{"formula": "C14H10Sb4", "sg": "P-1", "xc": "TASK", "calculated electronic band gap [eV]": 0.0}
{"formula": "magnesium germanium nitride", "sg": "No. 8", "xc": "PBEsol+D3", "m_e* [m0]": 0.22}
{"formula": "hexagonal diamond silicon", "sg": "No. 194", "xc": "PBEsol", "lowest photon energy hν with α ≥ 10 μm⁻¹ [eV]": 2.361, "reflectivity R(λ = 589 nm) [%]": 42.64, "refractive index at a wavelength of 589 nm": 4.756, "Im(ñ) at 589 nm": 0.177, "refractive index at a wavelength of 193 nm": 0.797, "Im(ñ) at 193 nm": 2.695, "measured": "Si (Fd-3m): refractive index 3.42 (mid-infrared)"}
{"formula": "CO2", "sg": "Pbcn", "case": "-0.75% biaxial strain in the (100) plane", "xc": "rVV10", "V/N [Å3/atom]": 14, "measured": "unstrained CO2 (Pa-3): volume 14.82 Å³/atom (150 K, diffraction)"}
{"formula": "CaTiPb2O6", "sg": "P4mm", "xc": "GLLB-SC", "m_e* [m0]": 0.44}
{"formula": "AlH3", "sg": "R-3c", "case": "at 15 GPa", "xc": "PBEsol", "static dielectric constant κ": 14}
{"formula": "Co₂YB₂", "sg": "No. 139", "case": "at the lattice parameters of YCo₂P₂", "xc": "PBEsol+DMFT", "largest persistent d-electron local moment in the paramagnet [Bohr magnetons]": 0.179, "largest equal-time local magnetic moment of any d shell [Bohr magnetons]": 1.441, "effective mass enhancement": 1.268}
{"formula": "Cd₃Zn₂Se₃Te₂", "sg": "No. 160", "xc": "Stillinger-Weber (force field)", "second-order elastic constant C44 [GPa]": 22.18, "polycrystalline Poisson's ratio ν (Hill average)": 0.299, "aggregate compressional wave velocity V_P [km/s]": 3.873, "S-wave velocity of the polycrystalline material [km/s]": 2.075, "Debye temperature (elastic) [K]": 227.7}
{"formula": "NbInP₂O₈", "sg": "No. 12", "xc": "r²SCAN", "remark": "doubtful: two programs disagree under PBEsol", "orientationally averaged effective hole mass (harmonic average) [m0]": 3.334}
{"formula": "Au₃La₄Ge", "sg": "No. 25", "xc": "HSE06", "near-Fermi-level density of states (DOS, window half-width ≈ 0.2 eV) [states/eV per atom]": 0.694, "shear modulus (VRH average) [GPa]": 17.33, "Hill-averaged Young's modulus [GPa]": 47.73, "polycrystalline Poisson's ratio ν (Hill average)": 0.377, "aggregate compressional wave velocity V_P [km/s]": 3.113, "S-wave velocity of the polycrystalline material [km/s]": 1.384}
{"formula": "Ge₆SSe₂Te₃", "sg": "No. 12", "xc": "r²SCAN", "V/N [Å3/atom]": 24}
{"formula": "CuAuLaCa", "sg": "No. 216", "xc": "HSEsol", "calculated electronic band gap [eV]": 0.0}